| Crystal | Space group | Case | Functional | Remark | Result | experimental value |
|---|---|---|---|---|---|---|
| Zr4TeSe3 | Pmm2 | - | HSE06 hybrid DFT | - | volume 20.6 Å^3/atom | - |
| tetragonal ZrTiCu | P4/nmm | - | r2SCAN meta-GGA | - | bulk modulus 117 GPa | - |
| Ag2CdSiS4 | Pmn21 | Bi substituting for Si, 1 in 4 | r2SCAN+D3(BJ)-ATM | - | net spin magnetisation per cell 1 Bohr magnetons; largest atomic spin magnetic moment 0.188 Bohr magnetons | - |
| trigonal Nb2WSe2Te4 | P3m1 | - | DFT-LDA | - | average DOS within approximately ±0.4 eV of the Fermi level 0.634 states/eV per atom | - |
| rhombohedral ordered Sn0.1Si0.4Ge0.5 | R3m | - | DFT (PBEsol) | - | average DOS within approximately ±0.4 eV of the Fermi level 0.097 states/eV per atom | - |
| (11-20)-oriented trigonal BaVRuO6 surface | P312 | film 5.1 angstroms in thickness | DFT (PBEsol) | not the ground state | CBM depth below vacuum 4.85 eV | - |
| triclinic magnesium titanate (MgTiO3) | P-1 | (001) slab, film 10.1 angstroms in thickness | PBEsol+U | - | ionisation energy 6.84 eV | - |
| (100)-oriented orthorhombic TlSbO4 surface | Cmmm | film 10.3 angstroms in thickness | WC | doubtful: it includes the strain energy of another functional's geometry | E_surf 1.62 J/m2 | - |
| (100)-oriented orthorhombic TlHgCl3 surface | Pnma | film 9.1 angstroms in thickness | MS1 | - | calculated min. direct gap 3.102 eV | bulk TlHgCl3 (Pnma): band gap = 2.74 eV (single crystal, 292 K, optical absorption edge) |
| (001)-oriented monoclinic Sc3Te2Se2 surface | C2/m | film 13.6 angstroms in thickness | MACE-MPA-0 (machine-learned potential) | - | E_surf 0.28 J/m2 | - |
| tetragonal SrCo2Ga2 | I4/mmm | neutral v_Co center, supercell size: 25 atoms | DFT (PBEsol) | - | average DOS within approximately ±0.4 eV of the Fermi level 0.778 states/eV per atom | - |
| SrAg2InGa | Imm2 | - | HSE06 hybrid DFT | - | average DOS within approximately ±0.4 eV of the Fermi level 0.377 states/eV per atom | - |
| C15 TiCr2 | - | Ag_Ti center, x_Ag = 12.5% | AM05 | - | average DOS within approximately ±0.4 eV of the Fermi level 0.880 states/eV per atom | - |
| monoclinic SnSi7GeC | Cm | - | DFT (PBEsol) | - | average DOS within approximately ±0.4 eV of the Fermi level 0.117 states/eV per atom; G_Hill 54.04 GPa; Hill-averaged Young's modulus 135.8 GPa; max. Γ phonon freq. (computed cell) 694.4 cm-1; E_mix (ref. SnSi8C and SnGe8C, both Cm) -10.68 meV per atom; VRH Poisson's ratio 0.257 | - |
| orthorhombic ordered Sr3As0.5P0.5Sb | Pmm2 | - | r2SCAN meta-GGA | - | E_form -1.28 eV/atom | - |
| cubic CsVN2 | Fd-3m | - | HSE06 hybrid DFT | - | calculated bandgap energy 1.26 eV | - |
| trigonal ordered Cd0.25Zn0.75S0.5Te0.5 | P3m1 | neutral v_Cd center, supercell size: 32 atoms, reference: pure elements | r2SCAN+SOC | doubtful | E_f 3.14 eV | - |
| tetragonal Ba4AgIn | P4/mmm | - | r2SCAN meta-GGA | - | average DOS within approximately ±0.4 eV of the Fermi level 1.002 states/eV per atom | - |
| AcScTeO6 | P312 | (11-20) surface, 5.4 Å film | HSE06 hybrid DFT | - | nearest-neighbor distance averaged over all atoms 1.909 Å; film thickness t from the outermost nuclear positions 4.551 Å; minimum interatomic distance 1.816 Å | - |
| wolframite-type gallium niobate | - | - | optPBE-vdW | - | calculated maximum gap around the Fermi energy 3.214 eV; calculated gap between the highest occupied and lowest unoccupied levels 3.214 eV | - |
| CsCl-type VRu | - | - | DFT (PBEsol) | - | E_form -0.22 eV/atom | - |
| (010)-oriented monoclinic SrVO3 surface | P2_1/m | film 4.0 angstroms in thickness | HSE06 hybrid DFT | - | magnetization M 0.20 μ_B/atom | - |
| (100)-oriented tetragonal ordered In0.2Ga0.8P0.4As0.6 surface | I-4m2 | film 8.0 angstroms in thickness | r2SCAN meta-GGA | - | ionisation energy 5.26 eV | - |
| (100)-oriented orthorhombic CsAuS surface | Cmcm | film 10.4 angstroms in thickness | TM | - | CBM depth below vacuum 2.16 eV | - |